## trigonal Ge2Sc2Te5 (P-3m1, No. 164)
DFT-PBEsol results
remark: doubtful: it includes the strain energy of another functional's geometry
E_f: -0.65 eV atom⁻¹

## CoPdGe (P4/nmm), on the lattice of TiPdGe
AM05 results
net magnetization: 0.23 μB/atom

## trigonal Hf3Se4Te2 (P-3m1, No. 164)
DFT (LDA) results
N(E) within ~0.2 eV of E_F: 0.183 states/eV per atom

## trigonal ordered Cd0.5Zn0.5S0.5Se0.5 (P3m1, No. 156)
PBE+D3(BJ) results
lowest ω_opt(Γ) (< 0 if imaginary): 41.39 cm^-1

## orthorhombic Cd3TeS2 (Cmc2_1, No. 36), +2.4% uniaxial strain along [100]
DFT-r2SCAN results
distance from Te to its farthest first-shell neighbor: 2.838 angstrom
avg. transverse strain ε_T: -0.885 %

## orthorhombic ordered Si0.5Ge0.5 (Imm2, No. 44)
DFT (LDA) results
E_f: 0.01 eV atom⁻¹

## orthorhombic ordered InP0.5As0.5 (Pmm2, No. 25)
DFT-PBEsol results
distance from P to its farthest first-shell neighbor: 2.563 angstrom

## hexagonal BiBr3 (P6_322, No. 182), -1.5% biaxial strain in the (0001) plane
rev-vdW-DF2 results
direction-averaged hole mass m_h (harmonic mean): 3.881 mₑ
E_strained − E_unstrained: 1.692 meV atom⁻¹
average in-plane stress (tensile positive): -0.545 GPa

## tetragonal ordered W0.5Mo0.5O3 (P4/mmm, No. 123), at 10 GPa
DFT-r2SCAN results
calculated energy gap: 0.23 eV

## rhombohedral Zn5MgO6 (R3, No. 146), -3% biaxial strain in the (10-10) plane
rigid-ion Morse (force field) results
E_strained − E_unstrained: 7.932 meV atom⁻¹
average in-plane stress (tensile positive): -3.155 GPa

## ReVS4, 2D sheet, -2% biaxial strain in its plane
AM05 results
effective mass of electrons: 0.59 mₑ

## CeMg (Pm-3m)
PW91 results
average v_F: 0.813 10⁵ m/s

## monoclinic WHfO4 (Pc, No. 7)
PET-MAD-S 1.6 (machine-learned potential) results
volume per atom: 10.9 Å^3/atom

## BiScSe2Te, 2D sheet
DFT-PBE results
mean nearest-neighbor separation: 2.851 angstrom
thickness excluding van der Waals radii: 6.775 angstrom
cell length a: 4.109 angstrom
mean bond length between the Bi site and its 6 nearest neighbours: 3.062 angstrom

## orthorhombic ordered Hf0.5Ti0.5OsAs (Amm2, No. 38), -1% biaxial strain in the (100) plane
DFT (LDA) results
distance from As to its farthest first-shell neighbor: 2.791 angstrom
out-of-plane strain ε_⊥ for the (100) orientation: 1.092 %

## monoclinic Hf2N2O (C2/c, No. 15), -3% biaxial strain in the (001) plane, other dimensions held
DFT-r2SCAN results
effective mass of electrons: 0.69 mₑ

## tetragonal HgP4 (P4_12_12, No. 92)
HSE06@PBE results
calculated energy gap: 0.94 eV

## cubic AlAgCaLi (F-43m, No. 216)
PET-OMAD-S (machine-learned potential) results
lowest ω_opt(Γ) (< 0 if imaginary): 109.0 cm^-1

## ZrSi5N8 (I-4)
B3LYP results
calculated energy gap: 5.23 eV

## trigonal Al2LaGe2 (P-3m1, No. 164), +1.5% biaxial strain in the (0001) plane
DFT-PBE results
N(E) within ~0.2 eV of E_F: 0.355 states/eV per atom
E_strained − E_unstrained: 3.276 meV atom⁻¹
average in-plane stress (tensile positive): 1.488 GPa

## tetragonal MgSn5O6 (P4mm, No. 99), +0.75% biaxial strain in the (001) plane
PET-OMAD-S+D3(BJ) (machine-learned potential) results
E_strained − E_unstrained: 1.033 meV atom⁻¹
average in-plane stress (tensile positive): 1.369 GPa

## monoclinic HfLi5P3 (C2/c, No. 15), -1.6% biaxial strain in the (001) plane
CHGNet 0.3.0+D3(BJ) (machine-learned potential) results
E_strained − E_unstrained: 1.813 meV atom⁻¹
average in-plane stress (tensile positive): -1.079 GPa

## Cu2In2S3Se (C2)
PET-OMAD-S+D3(BJ) (machine-learned potential) results
E_f: -0.50 eV atom⁻¹

## tetragonal ordered Sn0.2Si0.3Ge0.5 (I-4m2, No. 119), +1.2% biaxial strain in the (001) plane
MACE-MPA-0 (machine-learned potential) results
volume per atom: 24.6 Å^3/atom

## Ti3MoSi3Ge (Pm)
PET-OMat-S (machine-learned potential) results
E_f: -0.57 eV atom⁻¹

## hexagonal FeK3Cs3O4 (P6_3mc, No. 186)
DFT-r2SCAN results
net magnetization: 0.00 μB/atom

## tetragonal V4SrNa2O12 (P4/nbm, No. 125), +3% uniaxial strain along [110], other dimensions held
DFT-PBEsol results
mean nearest-neighbor separation: 1.816 angstrom
minimum distance from V to its nearest neighbors: 1.651 angstrom
distance from V to its farthest first-shell neighbor: 1.803 angstrom

## orthorhombic ordered Al0.5In0.5ZrN2 (Cmmm, No. 65)
PET-OMat-S (machine-learned potential) results
remark: without LO-TO splitting
highest phonon wavenumber at q = 0 (without LO–TO splitting): 534 cm^-1

## cubic perovskite MgKF3
DFT (LDA) results
volume per atom: 12.2 Å^3/atom
experimental value: volume = 12.70 Å³/atom (diffraction)

## Tl3AsS3 (R3m), +2% biaxial strain in the (11-20) plane, other dimensions held
DFT-PBEsol results
direction-averaged hole mass m_h (harmonic mean): 0.407 mₑ
E_strained − E_unstrained: 2.844 meV atom⁻¹
average in-plane stress (tensile positive): 0.883 GPa

## orthorhombic Ga (Cmce, No. 64)
WC results
remark: doubtful: it includes the strain energy of another functional's geometry
structural energy difference relative to the I-43d form: -8.97 meV atom⁻¹

## monoclinic GaIn5SbAs5 (Cm, No. 8)
PBE+SOC results
remark: doubtful: it includes the strain energy of another functional's geometry
E_f: -0.20 eV atom⁻¹